Simulation summary

PBE run on 4H-SiC, +1% uniaxial strain along [0001] (remark: without LO-TO splitting) finished: ω_max(Γ) = 880 cm^-1 [expt.: unstrained SiC (3-layer polytype, F-43m): highest zone-centre phonon 795 cm⁻¹ (Raman)]
rev-vdW-DF2 run on orthorhombic ordered GeS₀.₅Se₀.₅ [Pmn2₁] (remark: without LO-TO splitting) finished: ω_max(Γ) = 291 cm^-1
PBE run on orthorhombic SiO₂ [Imma], +1.6% biaxial strain in the (100) plane, other dimensions held (remark: without LO-TO splitting) finished: ω_max(Γ) = 1157 cm^-1 [expt.: unstrained SiO2 (P42/mnm): highest zone-centre phonon 966.2 cm⁻¹ (Raman)]
SevenNet-l3i5+D3(BJ) (machine-learned potential) run on hexagonal ordered W₀.₅Mo₀.₅SSe [P6̄m2], at 8 GPa (remark: without LO-TO splitting) finished: ω_max(Γ) = 447 cm^-1
PBE run on rhombohedral Sr₂NBr [R3̄m], on the lattice of Sr2NCl (remark: without LO-TO splitting) finished: ω_max(Γ) = 374 cm^-1
SevenNet-0 (machine-learned potential) run on tetragonal RhNiAl₂ [P4/mmm] (remark: without LO-TO splitting) finished: ω_max(Γ) = 372 cm^-1
SevenNet-l3i5 (machine-learned potential) run on tetragonal ordered CaZr₀.₅Ti₀.₅O₃ [P4/mmm] (remark: without LO-TO splitting) finished: ω_max(Γ) = 832 cm^-1
MACE-MPA-0 (machine-learned potential) run on orthorhombic Pb₂SnTiO₆ [Pmm2] (remark: without LO-TO splitting) finished: ω_max(Γ) = 763 cm^-1
PBEsol run on Al2PSb [R3m], -0.8% biaxial strain in the (11-20) plane (remark: without LO-TO splitting) finished: ω_max(Γ) = 421 cm^-1
MACE-MPA-0 (machine-learned potential) run on Al3P2As [P3m1] (remark: without LO-TO splitting) finished: ω_max(Γ) = 430 cm^-1
MACE-MPA-0 (machine-learned potential) run on rock-salt ZrN [Fm3̄m] (remark: without LO-TO splitting) finished: ω_max(Γ) = 413 cm^-1
PBE run on In2PAs [P-4m2] (remark: without LO-TO splitting) finished: ω_max(Γ) = 281 cm^-1
PBEsol run on CuGaS2 [P4/mmm] (remark: without LO-TO splitting) finished: ω_max(Γ) = 328 cm^-1 [expt.: CuGaS2 (chalcopyrite, I-42d): highest zone-centre phonon 372 cm⁻¹ (Raman spectroscopy)]
PET-OMat-S (machine-learned potential) run on CsAu2Cl3 [Cmcm] (remark: without LO-TO splitting) finished: ω_max(Γ) = 289 cm^-1
PBE run on trigonal ordered CuIn₀.₅Ga₀.₅O₂ [P3̄m1], +2.4% biaxial strain in the (0001) plane (remark: without LO-TO splitting) finished: ω_max(Γ) = 683 cm^-1
PET-OMat-S (machine-learned potential) run on orthorhombic Co₄CdB₄Pb [Cmmm] (remark: without LO-TO splitting) finished: ω_max(Γ) = 896 cm^-1
PBE+D3(BJ) run on hexagonal ZnSiN₂ [P6̄m2] (remark: without LO-TO splitting) finished: ω_max(Γ) = 720 cm^-1
PBEsol run on In4PAs2Sb [Cm] (remark: without LO-TO splitting) finished: ω_max(Γ) = 299 cm^-1
MACE-MPA-0 (machine-learned potential) run on MgSnSi2O7 [C2] (remark: without LO-TO splitting) finished: ω_max(Γ) = 1111 cm^-1
PBEsol run on cubic WCo₂ [Fd3̄m] (remark: without LO-TO splitting) finished: ω_max(Γ) = 431 cm^-1
PBEsol run on trigonal ordered ZnSe₀.₅S₀.₅ [P3m1], +2% uniaxial strain along [11-20] (remark: without LO-TO splitting) finished: ω_max(Γ) = 328 cm^-1
PBEsol run on alpha-Si₃N₄ (remark: without LO-TO splitting) finished: ω_max(Γ) = 1013 cm^-1 [expt.: highest zone-centre phonon 1034 cm⁻¹ (powder, Raman spectroscopy at room temperature)]
LDA run on TaAsBr [P-6m2] (remark: without LO-TO splitting) finished: ω_max(Γ) = 229 cm^-1
PBEsol run on orthorhombic FeTeS [Pmn2₁], +2.25% shear strain between [001] and [100] (remark: without LO-TO splitting) finished: ω_max(Γ) = 363 cm^-1
MACE-MPA-0 (machine-learned potential) run on L12 TiPt₃, +2.4% biaxial strain in the (001) plane (remark: without LO-TO splitting) finished: ω_max(Γ) = 177 cm^-1
PET-OMat-S (machine-learned potential) run on monoclinic Hf₂WSiO₈ [Pm] (remark: without LO-TO splitting) finished: ω_max(Γ) = 839 cm^-1
rVV10 run on rhombohedral ReSSe [R3m] (remark: without LO-TO splitting) finished: ω_max(Γ) = 337 cm^-1
MACE-MPA-0 (machine-learned potential) run on monoclinic Fe₃CoNi₈ [P2/m] (remark: without LO-TO splitting) finished: ω_max(Γ) = 264 cm^-1
MACE-MPA-0 (machine-learned potential) run on monoclinic Ca₂PbSnO₆ [C2/m] (remark: without LO-TO splitting) finished: ω_max(Γ) = 651 cm^-1
PBE run on L10 PtPd (remark: without LO-TO splitting) finished: ω_max(Γ) = 200 cm^-1
SevenNet-0 (machine-learned potential) run on tetragonal CuScGaC₂ [P4̄m2] (remark: without LO-TO splitting) finished: ω_max(Γ) = 516 cm^-1
LDA run on trigonal Al₆SbAs₅ [P3m1] (remark: without LO-TO splitting) finished: ω_max(Γ) = 386 cm^-1